Calculations on CuIn7Au4 (P-43m) with PBEsol (remark: without LO-TO splitting) yield a highest optical phonon frequency at Γ of 163 cm-1.
Calculations on Cd2BaO3 (Immm) with r2SCAN (remark: without LO-TO splitting) yield a highest optical phonon frequency at Γ of 412 cm-1.
With PBEsol, we obtain for HfTe (I41md) (shear strain of +6.75% between the [110] and [001] directions) (remark: without LO-TO splitting) a highest optical phonon frequency at Γ of 194 cm-1.
Calculations on Al3NAs2 (I-4m2) (+1.5% biaxial strain parallel to (001)) with PBEsol (remark: without LO-TO splitting) yield a highest optical phonon frequency at Γ of 472 cm-1.
With vdW-DF2, we obtain for L12 SnPd3 (+1.2% biaxial strain parallel to (001)) (remark: without LO-TO splitting) a highest optical phonon frequency at Γ of 157 cm-1.
Calculations on ZnNb4SiC2 (P-6m2) with SevenNet-0 (machine-learned potential) (remark: without LO-TO splitting) yield a highest optical phonon frequency at Γ of 587 cm-1.
Calculations on Zn5MgS4Se2 (P3m1) with r2SCAN (remark: without LO-TO splitting) yield a highest optical phonon frequency at Γ of 393 cm-1.
Calculations on Na4OCl2 (I4/mmm) with PBEsol (remark: without LO-TO splitting) yield a highest optical phonon frequency at Γ of 445 cm-1.
With HSEsol, we obtain for FeLaSr2O6 (Fm-3m) (remark: not the ground state; without LO-TO splitting) a highest optical phonon frequency at Γ of 782 cm-1.
Calculations on Pt4LaCa (Immm) with PBEsol (remark: without LO-TO splitting) yield a highest optical phonon frequency at Γ of 199 cm-1.
Calculations on MgZnS2 (I-42d) (+1% uniaxial strain along [110]) with r2SCAN (remark: without LO-TO splitting) yield a highest optical phonon frequency at Γ of 353 cm-1.
Calculations on In4N2PAs (Pm) (+4.5% shear strain between [010] and [001]) with HSE06 (remark: without LO-TO splitting) yield a highest optical phonon frequency at Γ of 508 cm-1.
With LDA, we obtain for Al4NAs2Sb (I-4) (remark: without LO-TO splitting) a highest optical phonon frequency at Γ of 565 cm-1.
Calculations on Pd2Cd5Cu (Cmmm) with PET-OMat-S (machine-learned potential) (remark: doubtful: it relaxed to a cell whose proportions differ from the given one's by over 8%; without LO-TO splitting) yield a highest optical phonon frequency at Γ of 177 cm-1.
As measured, unstrained SiC (3-layer polytype, F-43m) has a highest zone-centre phonon of 795 cm⁻¹ (Raman). With HSE06, we obtain for silicon carbide (P3m1) (uniaxial [11-20] strain of -3%) (remark: without LO-TO splitting) a highest optical phonon frequency at Γ of 972 cm-1.
Experimentally, MgTiO3 (R-3) has a highest zone-centre phonon of 714 cm⁻¹ (powder, 293 K, Raman spectroscopy). With N12, we obtain for LiNbO3-type magnesium titanate (remark: without LO-TO splitting) a highest optical phonon frequency at Γ of 789 cm-1.
With GFN1-xTB (tight binding), we obtain for Ge3Si2C (P3m1) (+1% biaxial strain parallel to (10-10)) (remark: without LO-TO splitting) a highest optical phonon frequency at Γ of 694 cm-1.
Calculations on WC-type niobium nitride (under uniaxial strain of -3% in the [11-20] direction, other dimensions fixed) with r2SCAN (remark: without LO-TO splitting) yield a highest optical phonon frequency at Γ of 561 cm-1.
Calculations on GaAuMg2Se4 (I-42m) (under an applied pressure of 2 GPa) with HSE06 (remark: without LO-TO splitting) yield a highest optical phonon frequency at Γ of 299 cm-1.
Calculations on CrSi2-type tantalum digermanide (under an applied pressure of 10 GPa) with HSE12s (remark: without LO-TO splitting) yield a highest optical phonon frequency at Γ of 279 cm-1.
With MACE-MPA-0 (machine-learned potential), we obtain for Hf2CSb (P63/mmc) (remark: without LO-TO splitting) a highest optical phonon frequency at Γ of 425 cm-1.
With PBEsol, we obtain for GaCoFeV (F-43m) (+1.6% biaxial strain parallel to (001)) (remark: without LO-TO splitting) a highest optical phonon frequency at Γ of 259 cm-1.
As measured, EuC2 (C2/c) has a highest zone-centre phonon of 1837 cm⁻¹ (powder, Raman). With SevenNet-0 (machine-learned potential), we obtain for europium dicarbide (I4/mmm) (remark: without LO-TO splitting) a highest optical phonon frequency at Γ of 1798 cm-1.
With r2SCAN, we obtain for Ga3ZnBa (I-4m2) (remark: without LO-TO splitting) a highest optical phonon frequency at Γ of 180 cm-1.